Simulation summary

Crystal, Symmetry, System, experiment, Theory, Volume per atom [A^3/atom]
trigonal GaAlN₂, No. 156, -2% biaxial strain parallel to (0001), -, PBEsol, 11
CuAl2-type Zr₂Ni, -, +3% biaxial strain parallel to (100), unstrained Zr2Ni (I4/mcm): volume 18.47 Å³/atom (diffraction), CHGNet 0.3.0 (machine-learned potential), 19